Computed values

Compound; Space group; Case; Method; Remark; Result; experiment
Mo2V2SeTe7; P3m1; neutral Mo vacancy (site 1 of 2), 36-atom cell; rVV10; -; "density of states within about 0.4 eV of the Fermi energy 0.629 states/eV per atom; spin polarization ratio near the Fermi energy -6.68 %; net spin magnetisation per cell 5.351 μB; largest on-site spin moment 0.953 μB"; -
HfSTe; P3m1, no. 156; substitutional iodine on the sulfur site, 1 of 9 replaced; LDA; doubtful; density of states within about 0.4 eV of the Fermi energy 0.240 states/eV per atom; -
Fe2SSe; P4/nmm; Sb substituting for Se, under +1.5% of biaxial strain in the (001) plane, 12.5% Sb; rev-vdW-DF2; doubtful; density of states within about 0.4 eV of the Fermi energy 0.748 states/eV per atom; -
Al8TbY; Imm2, no. 44; -; GGA-PBEsol; doubtful; "density of states within about 0.4 eV of the Fermi energy 0.820 states/eV per atom; spin polarization ratio near the Fermi energy -63.45 %"; -
MoO6S3W2; Cmmm, no. 65; -; GGA-PBEsol; -; density of states within about 0.4 eV of the Fermi energy 0.312 states/eV per atom; -
ZrTaNb2N4; P3m1; Ti substituting for Ta, 1 in 4; GGA-PBEsol; -; density of states within about 0.4 eV of the Fermi energy 0.273 states/eV per atom; -
YPdAl; P31m; -; GGA-PBE; -; density of states within about 0.4 eV of the Fermi energy 0.664 states/eV per atom; -
CrPTi; P-62m, no. 189; substitutional manganese on the chromium site, 1 of 9 replaced; r²SCAN; -; density of states within about 0.4 eV of the Fermi energy 0.501 states/eV per atom; -
MgCd; Pmma; Hg substituting for Cd, 1 in 16; GGA-PBE; doubtful; density of states within about 0.4 eV of the Fermi energy 0.302 states/eV per atom; -
Ga3Hf5; P63/mcm, no. 193; -; LDA; -; density of states within about 0.4 eV of the Fermi energy 0.740 states/eV per atom; -
BaCu3Ga4; P4/mmm, no. 123; substitutional cobalt on the copper site (8-fold site), 8.33% Co-doped; GGA-PBE; -; density of states within about 0.4 eV of the Fermi energy 0.456 states/eV per atom; -
Al6NbW; P4/mmm, no. 123; neutral missing niobium atom, periodic cell with 32 atoms; r²SCAN; -; density of states within about 0.4 eV of the Fermi energy 0.341 states/eV per atom; -
Ge5Si2Sn; P3m1, no. 156; neutral missing germanium atom (next to 3 Si and 1 Sn), periodic cell with 32 atoms; GGA-PBEsol; -; density of states within about 0.4 eV of the Fermi energy 0.232 states/eV per atom; -
Fe2MnNi5; C222, no. 21; neutral missing nickel atom (site 1 of 4), periodic cell with 32 atoms; r²SCAN; -; "density of states within about 0.4 eV of the Fermi energy 0.623 states/eV per atom; spin polarization ratio near the Fermi energy -53.31 %; net spin magnetisation per cell 51.16 μB; largest on-site spin moment 3.485 μB"; -
NbW3S5Se3; Cm; -; PBE+D3(BJ); doubtful; density of states within about 0.4 eV of the Fermi energy 0.268 states/eV per atom; -
Heusler AlMn2V; Fm-3m, no. 225; -; GGA-PBE; doubtful; "density of states within about 0.4 eV of the Fermi energy 0.681 states/eV per atom; spin polarization ratio near the Fermi energy -81.80 %; largest on-site spin moment 1.408 μB"; ordered moment 1.5 μB (for Mn, give or take 0.3, by neutron diffraction)